First-principles data

At the rev-vdW-DF2 level, BPS4 in I222 (under biaxial strain of +3.6% in the (001) plane, other dimensions fixed) shows a lowest optical phonon at the zone centre (negative if imaginary) of 74.25 cm⁻¹. At the GGA-PBEsol level, delafossite AgAlO2 in R-3m (-2.4% uniaxial strain along [0001]) shows an energy relative to the unstrained cell of 9.898 meV/atom and a uniaxial stress, positive in tension of -11.99 GPa. In experiments on unstrained In2CdO4 (spinel, Fd-3m), the density is 6.92 g/cm³ (powder). At the GGA-PBEsol level, spinel In2CdO4 (-1.5% equibiaxial strain in (001)) shows a density of 7.045 g/cm³, a mean distance to the nearest neighbour of 2.171 Å, a shortest distance from Cd to its first shell of neighbours of 2.187 Å, a longest distance from Cd to its first shell of neighbours of 2.187 Å and a strain normal to the (001) plane of 2.033 %. According to DFT-LDA, SnCSi in C2/m (remark: doubtful: it includes the strain energy of another functional's geometry) has a formation energy of 0.49 eV per atom. As measured, Cd0.25Zn0.75S (alloy, P63mc) has a band gap of 3.2 eV (film, optical absorption). According to GGA-PBE, ordered Cd0.25Zn0.75S in P-43m has a theoretical smallest direct gap of 1.849 eV. According to DFT-LDA, BiInCu3Ni3 in Pm (+0.5% equibiaxial strain in (001)) has a density of states within about 0.2 eV of the Fermi level of 0.528 states/eV per atom, an energy relative to the unstrained cell of 0.396 meV/atom and a mean in-plane stress, positive in tension of 0.976 GPa. According to GGA-PBEsol, Mn2Te3 in R-3c (-0.8% equibiaxial strain in (0001)) (remark: doubtful) has a volume of 21.8 Å³ per atom. Measurements on TiO2 (P42/mnm) find a volume of 10.41 Å³/atom (diffraction). According to DFT-LDA, rutile TiO2 in P42/mnm has a volume of 10.1 Å³ per atom. According to GGA-PBEsol, BeBaSe2 in P3m1 has a density of 4.410 g/cm³, a mean distance to the nearest neighbour of 2.453 Å, a lattice constant a of 4.126 Å, a lattice constant c of 7.770 Å and a mean distance from the Se site to its first shell of neighbours of 2.396 Å. According to GGA-PBE, FePb2AsO6 in Fm-3m (under 5 GPa pressure) has a net magnetic moment of 0.50 μB per atom. At the GGA-PBE level, Cu2CaSrO4 in P4/mmm shows a formation energy of -1.71 eV per atom. At the GGA-PBEsol level, Lu2MgS4 in Fd-3m (+1.2% equibiaxial strain in (001)) shows an energy relative to the unstrained cell of 1.489 meV/atom and a mean in-plane stress, positive in tension of 0.882 GPa. According to PW91, ZrSrN2 in R-3m has a volume of 14.6 Å³ per atom. At the GGA-PBEsol level, NbSn2LaO6 in P4/mmm shows a theoretical band gap of 0.00 eV. According to Stillinger-Weber (force field), ordered ZnS0.5Se0.5 in P3m1 (+2% uniaxial deformation along [11-20], cell otherwise fixed) has a lowest optical phonon at the zone centre (negative if imaginary) of 97.27 cm⁻¹. According to GGA-PBEsol, AlB2-type ScB2 in P6/mmm (uniaxially strained by -0.5% along [1-100]) (remark: without LO-TO splitting) has a highest zone-center phonon frequency of 790 cm⁻¹. At the r²SCAN level, TaNbO5 in P2/m (-0.5% biaxial strain in the (100) plane) (remark: doubtful) shows a mean electron effective mass of 0.73 electron masses. According to HSE, TiMoTe4 in P4/mmm (+1.5% equibiaxial strain in (001)) has a largest spin moment on one atom of 1.908 μB. According to r²SCAN, Ni4Sn3Si in Pm (+3% biaxial strain in the (010) plane) has a density of states within about 0.2 eV of the Fermi level of 0.326 states/eV per atom, an energy relative to the unstrained cell of 6.328 meV/atom and a mean in-plane stress, positive in tension of 2.079 GPa. At the GGA-PBE level, CdZnS2 in P3m1 shows a mean electron effective mass of 0.14 electron masses. At the GGA-PBE level, PtPdS2 in Pmmm (ordering with Pmmm symmetry, 67% of pairs unlike) shows a density of 7.911 g/cm³ and a mean distance to the nearest neighbour of 2.335 Å. According to PET-OMAD-S (machine-learned potential), ordered InP0.25As0.75 in P-43m (uniaxially strained by -0.8% along [111]) has an energy relative to the unstrained cell of 0.489 meV/atom and a uniaxial stress, positive in tension of -0.711 GPa. According to rev-vdW-DF2, MgSnSe2 in P4mm has a theoretical band gap of 0.16 eV. At the r²SCAN level, CuAl2Co in P-6m2 shows a net magnetic moment of 0.20 μB per atom.